γ-lanthanum metaborate / r2SCAN / volume per atom: 8.9 Å3/atom [experiment: LaB3O6 (C2/c): volume = 10.53 Å³/atom (diffraction)]
radium titanium oxide RaTiO$_{3}$ (space group No. 160) / r2SCAN / volume per atom: 13.9 Å3/atom
yttrium indium nitride Y$_{3}$InN$_{2}$ (space group No. 194) / r2SCAN / volume per atom: 18.9 Å3/atom
FeAl(BO$_{3}$)$_{2}$ (space group No. 155) / r2SCAN+U / volume per atom: 8.5 Å3/atom
cadmium manganese sulfide CdMn$_{4}$S$_{5}$ (space group No. 87) / r2SCAN / volume per atom: 17.9 Å3/atom
nickel platinum rhodium oxide NiPtRh$_{2}$O$_{6}$ (space group No. 146) / r2SCAN+U / volume per atom: 10.6 Å3/atom
sodium barium cobalt nitride NaBa$_{2}$CoN$_{2}$ (space group No. 136) / r2SCAN / volume per atom: 21.8 Å3/atom
Rb$_{3}$Y$_{2}$ScSe$_{2}$S$_{4}$ (space group No. 164) / r2SCAN / volume per atom: 27.5 Å3/atom
hafnium zirconium oxide HfZrO (space group No. 65) / r2SCANh / volume per atom: 15.7 Å3/atom
1T-Nb$_{2}$CS$_{2}$ / vdW-DF-cx / volume per atom: 15.7 Å3/atom [experiment: volume = 15.82 Å³/atom (diffraction)]
ZrAsTe (space group No. 71) / r2SCAN / volume per atom: 24.1 Å3/atom
ordered FeSe$_{1.5}$S$_{0.5}$ (space group No. 4) / r2SCAN+rVV10 / volume per atom: 15.1 Å3/atom
CaAlB$_{3}$O$_{7}$ (space group No. 156) / r2SCAN / volume per atom: 8.4 Å3/atom [experiment: CaAlB3O7 (Cmme): volume = 8.51 Å³/atom (diffraction)]
PrB$_{2}$C$_{2}$ (space group No. 127) / r2SCAN / volume per atom: 11.3 Å3/atom [experiment: volume = 11.07 Å³/atom (diffraction)]
GaAlSiO4 (space group P63) / r2SCAN / volume per atom: 14.4 Å3/atom
TlTiVO5 (space group Pna21) / r2SCAN+U / volume per atom: 15.2 Å3/atom
CsSnBi intermetallic (space group No. 36) / r2SCAN / volume per atom: 41.4 Å3/atom
Rb$_{2}$UWSb$_{2}$O$_{12}$ (space group No. 3) / r2SCAN / volume per atom: 17.6 Å3/atom
ruthenium palladium arsenide Ru$_{9}$Pd$_{7}$As$_{48}$ (space group No. 148) / r2SCAN / volume per atom: 19.5 Å3/atom
copper scandium oxide CuSc$_{3}$O$_{5}$ (space group No. 55) / r2SCAN+U / volume per atom: 12.0 Å3/atom
Be$_{2}$PN$_{3}$ (space group No. 62) / r2SCAN / volume per atom: 7.9 Å3/atom
niobium tungsten oxide NbWO$_{4}$ (space group No. 109) / optB86b-vdW / volume per atom: 11.5 Å3/atom
Al$_{2}$Ge$_{2}$O$_{7}$ (space group No. 10) / r2SCAN / volume per atom: 9.6 Å3/atom [experiment: Al2Ge2O7 (C2/c): volume = 11.39 Å³/atom (diffraction)]
germanium disulfide (space group No. 55) / r2SCAN+rVV10 / volume per atom: 24.0 Å3/atom [experiment: GeS2 (I-42d): volume = 22.88 Å³/atom (diffraction)]
CH (space group No. 166) / rev-vdW-DF2 / volume per atom: 6.5 Å3/atom
Pt4SnS6 (space group R-3m) / r2SCAN+rVV10 / volume per atom: 24.0 Å3/atom
copper gallium titanium oxide CuGaTiO$_{4}$ (space group No. 12), non-spin-polarized / r2SCAN+U / volume per atom: 11.1 Å3/atom
thorium bismuth telluride Th$_{2}$BiTe (space group No. 123) / r2SCAN+rVV10 / volume per atom: 29.4 Å3/atom
ordered Hf$_{0.75}$Ti$_{0.25}$NiGe (space group No. 215) / r2SCAN / volume per atom: 16.0 Å3/atom
LiTaCo$_{2}$ intermetallic (space group No. 225) / r2SCAN / volume per atom: 12.5 Å3/atom
silver aluminum telluride (space group No. 115) / r2SCAN+rVV10 / volume per atom: 30.2 Å3/atom [experiment: AgAlTe2 (I-42d): volume = 29.31 Å³/atom (diffraction)]
ScMgRuH6 (space group F-43m) / r2SCAN / volume per atom: 8.2 Å3/atom